DFT results

compound	symmetry	case	theory	remark	result	expt.
monoclinic CsMgAs	#12	-	r²SCAN	-	mean distance d_avg of the 5 nearest atoms from the Mg site 2.824 Å	-
rhombohedral Ni₅Sn	#155	-	GGA-PBEsol	-	E_f -0.09 eV/atom	-
KCdI2Br	P4/mmm	-	PET-MAD-S 1.6 (machine-learned potential)	-	E_f -1.27 eV/atom	-
tetragonal K₂ZnGeO₄	#82	-	vdW-DF-C09	-	calculated E_gap 2.88 eV	-
tetragonal Nb₃Ru₂Cu	#123	-	HSE	doubtful: it includes the strain energy of another functional's geometry	E_f -0.13 eV/atom	-
trigonal BaBi₂O₆	#162	-	r²SCAN	-	electron band mass 0.46 m0	-
Sr2Ca2Mg2AsP3	Cm	-	r²SCAN	-	average distance between P and its 6 nearest neighbours 2.883 Å; average distance between As and its 6 nearest neighbours 2.932 Å	-
Ba2Pd2SiGe5	Amm2	-	vdW-DF2	-	average volume per atom 24.6 A^3/atom	-
hexagonal Zr₃Rh₂In₃	#189	-	r²SCAN	-	crystallographic density D_x 8.539 g/cm^3; average nearest-neighbor distance ⟨d_NN⟩ 2.836 Å; a-axis length 7.439 Å; c-axis length 3.343 Å; mean distance d_avg of the 12 nearest atoms from the Zr site 3.061 Å	-
orthorhombic Al₂ZrO₅	#63	-	r²SCAN	-	calculated E_gap 5.34 eV	-
tetragonal ordered Mg₀.₇₅Cd₀.₂₅O	#129	in the unit cell of Mg₃ZnO₄	GGA-PBEsol	-	calculated E_gap 1.57 eV	-
trigonal ScCu₃In₂O₆	#164	-	GGA-PBEsol	-	lowest q = 0 optical phonon frequency ν_opt (minus sign if imaginary) 30.50 cm⁻¹	-
orthorhombic ordered NbAs₀.₂₅P₀.₇₅	#25	under biaxial strain of -4.5% in the (001) plane	r²SCAN	-	a-axis length 3.209 Å; b 3.225 Å; c-axis length 12.09 Å; crystallographic density D_x 7.158 g/cm^3; average nearest-neighbor distance ⟨d_NN⟩ 2.505 Å; d_min(P–first shell) 2.493 Å	-
B2 ruthenium monosilicide	-	+2.25% shear deformation between [110] and [001]	HISS	-	DOS near E_F (about ±0.2 eV) 0.121 states/eV per atom; E_strain 1.819 meV atom⁻¹; shear stress 2.165 GPa	-
CoNiSn4	R-3m	-	LDA	doubtful: it includes the strain energy of another functional's geometry	E_f -0.21 eV/atom	-
KRhS2	R-3m	-	MS2	doubtful: it includes the strain energy of another functional's geometry	E_f -0.56 eV/atom	-
monoclinic ordered Sc₂Se₁.₅S₀.₅Te	#5	-	HSE	-	calculated E_gap 1.47 eV	-
elpasolite Cs₂NaYI₆	-	-	HSE12	-	calculated E_gap 4.56 eV	Cs2NaYI6 (P21/c): optical gap 3.65 eV (powder, diffuse reflectance)
cubic BaCaScTaO₆	#216	-	LDA	-	max. Γ phonon freq. (computed cell) 880.1 cm⁻¹	-
cubic ScRhZn₄	#216	-	HSE	-	calculated E_gap 0.56 eV	-
Sr2SeH2	I4/mmm	-	HSE06+BSE	-	BSE refractive index at 589 nm 2.462	-
double perovskite K₂LiAlH₆	-	(001)-plane biaxial strain: +1.6%, cell clamped out of plane	GGA-PBEsol	-	calculated E_gap 2.24 eV	-
hexagonal CaPt₃B	#187	-	vdW-DF-C09	-	DOS near E_F (about ±0.2 eV) 0.143 states/eV per atom	-
Al5P2As2Bi	R3m	-0.5% biaxial strain in the (0001) plane	GGA-PBEsol	-	lowest q = 0 optical phonon frequency ν_opt (minus sign if imaginary) 32.24 cm⁻¹	-